[hybrid DFT (HSE06)] KSeBiS (space group Cm) (remark: doubtful: the cell is unstable against strain in DFT): B0 = 12 GPa
[DFT (r2SCAN)] trigonal In2AlN3 (space group P3m1), 10 GPa: cell volume per atom = 13.1 Å3/atom
[DFT (r2SCAN)] rhombohedral Cd3Hg2S4Te (space group R3m): lowest Γ-point phonon frequency excluding acoustic modes (imaginary reported as negative) = 16.49 1/cm
[PBEsol on HSE06 bands + SOC] zinc-blende BeS (space group F-43m): μh (300 K, directional average) = 154.0 cm²/Vs
[BEEF-vdW] tetragonal WNi6In (space group P4/mmm): density of states N(E) averaged over approximately EF ± 0.2 eV = 0.914 states/eV per atom
[DFT (LDA)] trigonal YFe2S3 (space group P-3m1) (remark: not the ground state): density of states N(E) averaged over approximately EF ± 0.2 eV = 1.271 states/eV per atom, spin polarization P close to the Fermi level = -77.16 %, highest spin moment of any atom = 3.063 μ_B
[HSE06+BSE] monoclinic SrGeNb2O8 (space group C2/m), -3% equibiaxial strain in (001): EB of the lowest-lying direct exciton = 1.261 eV, E_opt (first bright exciton) = 4.740 eV, refractive index at 589 nm including excitonic effects = 1.940
[DFT (PBEsol)] ZnInGaTe4 (space group I-4): B0 = 33 GPa
[PET-OMat-S+D3(BJ) (machine-learned potential)] tetragonal CaGaAlTe4 (space group P4/nbm): cell volume per atom = 30.1 Å3/atom
[MACE-MPA-0 (machine-learned potential)] AuNiO2 (space group P63/mmc), on the lattice of AuRhO2: lowest Γ-point phonon frequency excluding acoustic modes (imaginary reported as negative) = 57.93 1/cm
[DFT (PBEsol)] monoclinic SrMg3SnN4 (space group Cm), +0.75% equibiaxial strain in (001): strain energy = 0.708 meV atom⁻¹, mean in-plane stress (negative in compression) = 1.047 GPa
[DFT (PBEsol)] tetragonal AgCuCdSnSe4 (space group I-4) (remark: doubtful): orientation-averaged phonon thermal conductivity at 300 K = 1.979 W/(m K), in-plane (⊥ c) lattice thermal conductivity at 300 K = 2.072 W/(m K), lattice contribution to the c-axis thermal conductivity at 300 K = 1.794 W/(m K), Tr(κL)/3 at 300 K with zero isotopic mass variance = 1.989 W/(m K)
[DFT (PBEsol)] orthorhombic ordered TaSi0.5Ge0.5 (space group Cmmm): E_f = -0.21 eV atom⁻¹
[SG4] rocksalt AlN, -3% biaxial strain parallel to (110), zero out-of-plane strain: calculated Eg = 4.18 eV [measured: unstrained AlN (2H, P63mc): band gap = 6.05 eV (direct)]
[DFT (LDA)] rhombohedral TaSe2H (space group R3m): elastic stiffness coefficient c13 = 12.05 GPa, elastic stiffness coefficient c33 = 45.02 GPa, elastic stiffness coefficient c44 = 15.18 GPa, isotropic Poisson ratio (VRH) = 0.226
[OFR2] α-Ca: density of states N(E) averaged over approximately EF ± 0.2 eV = 1.246 states/eV per atom, Fermi-surface average of vF = 4.312 10⁵ m/s
[DFT (PBEsol)] rhombohedral CdLuAsS (space group R3m): E_f = -0.77 eV atom⁻¹
[DFT (r2SCAN)] hexagonal CaRhP (space group P-6m2): ρλ product along [001] = 33.72 10⁻¹⁶ Ω m²
[DFT (r2SCAN)] VTa3 (space group P4/mmm), on the lattice of VW3: phonon-induced electrical resistivity parallel to the basal plane at 300 K = 13.92 μΩ·cm, phonon resistivity ρph parallel to c at T = 300 K = 13.62 μΩ·cm, electron-phonon coupling parameter = 1.033, 300 K electron mean free path = 3.111 nm
[hybrid DFT (HSE06)] monoclinic Cu4Zn2SiGeS8 (space group Pm) (remark: without LO-TO splitting): ω_max(Γ) = 520 1/cm
[SevenNet-0 (machine-learned potential)] MgZrPbO5 (space group P-1): lowest Γ-point phonon frequency excluding acoustic modes (imaginary reported as negative) = 82.24 1/cm
[PET-OMat-S (machine-learned potential)] trigonal GaBNP (space group P3m1): cell volume per atom = 12.1 Å3/atom
[PBEsol+U] tetragonal Pb2FeNbO6 (space group P4/mmm): cell volume per atom = 12.7 Å3/atom
[hybrid DFT (HSE06)] rhombohedral Cd3Zn2Se2Te3 (space group R3m), +0.75% equibiaxial strain in (0001): lattice strain Δd/d0 of the (0001) planes = -0.529 %
[PBE0] trigonal Ca3Ga3Si2TaO14 (space group P321): cell volume per atom = 12.4 Å3/atom [measured: volume = 12.35 Å³/atom (diffraction)]
[DFT (r2SCAN)] orthorhombic Si3Se4 (space group Pbam), +1.6% [010] uniaxial strain, lateral dimensions fixed (remark: doubtful: a control may not isolate what it is meant to, or may not be quite as described): strain energy = 3.035 meV atom⁻¹, σ_uniaxial (tensile > 0) = -0.312 GPa
[DFT (LDA)] orthorhombic TaNb2Mn (space group Immm): calculated Eg = 0.00 eV
[HISS] tetragonal PbTiO3, +3% equibiaxial strain in (100): calculated Eg^dir = 4.301 eV
[DFT (r2SCAN)] Cs2PdH6 (space group Fm-3m) (remark: without LO-TO splitting): ω_max(Γ) = 1961 1/cm
[mBEEF] monoclinic CsRbThSnS4 (space group P2/m): E_f = -1.49 eV atom⁻¹
[LMBJ] orthorhombic Cu2MnSiSe2Te2 (space group Fmm2): net magnetic moment μ = 0.62 Bohr magnetons per atom
[DFT (LDA)] cubic Sr2ZrAlO6 (space group Fm-3m): calculated Eg = 0.00 eV